First-principles data

When Y<sub>4</sub>In<sub>2</sub>O (P2<sub>1</sub>/m, monoclinic) is calculated with r2SCAN meta-GGA, the calculated E<sub>g</sub> is 0.0 eV.
When Lu<sub>2</sub>Pt<sub>2</sub>O<sub>7</sub> (Fd-3m, cubic) (under biaxial strain of -1.2% in the (111) plane) is calculated with PET-OMAD-S (machine-learned potential), the ΔE vs. the undeformed cell is 3.643 meV per atom and the average in-plane normal stress (+ tensile, − compressive) is -4.452 GPa.
We ran HSE12 on Se (C2221) (-2% uniaxial strain along [010]) and found that its m<sub>e</sub>* is 0.72 m0.
When Sb<sub>6</sub>TeO<sub>12</sub> (R-3, rhombohedral) is calculated with HLE16 (remark: doubtful), the m<sub>e</sub>* is 2.79 m0.
When ScNbN<sub>2</sub> (P-3m1, trigonal) is calculated with DFT (PBEsol), the E<sub>form</sub> is -1.7 eV atom⁻¹.
When a sheet of ScSbSe<sub>3</sub> is calculated with DFT (PBEsol) (remark: doubtful), the IP is 6.2 eV.
When Mn2N (Pnnm) (+1% biaxial strain in the (001) plane) is calculated with DFT (PBEsol), the V/N is 9 Å³/atom.
When CdMnSSe (Pmm2, orthorhombic) (alternating spin-up and spin-down (110) planes) is calculated with SCAN+rVV10 (remark: doubtful: it includes the strain energy of another functional's geometry), the E − E<sub>FM</sub> (FM-initialized reference) is -102.3 meV per Mn atom.
When Sc<sub>2</sub>VPO<sub>8</sub> (I-4m2, tetragonal) (pressurized to 3 GPa) is calculated with DFT (PBEsol), the directionally averaged hole effective mass (harmonic mean) is 4.931 m0.
When Ag<sub>3</sub>Ru<sub>4</sub> (R-3m, rhombohedral) (under biaxial strain of +1% in the (0001) plane) is calculated with TM, the DOS within ~0.2 eV of E<sub>F</sub> is 0.992 states/eV per atom.
Experiment gives C14H10 (P21) at ambient pressure a volume of 10.09 Å³/atom (diffraction). We ran rVV10 on C<sub>14</sub>H<sub>10</sub> (P2<sub>1</sub>, monoclinic) (pressurized to 1 GPa) and found that its V/N is 9 Å³/atom.
We ran DFT (PBEsol) on Hf<sub>2</sub>Zr<sub>2</sub>CrN<sub>5</sub> (Immm, orthorhombic) (non-spin-polarized) and found that its DOS within ~0.4 eV of E<sub>F</sub> is 0.555 states/eV per atom and its E − E(FM start) is 439.9 meV per Cr atom.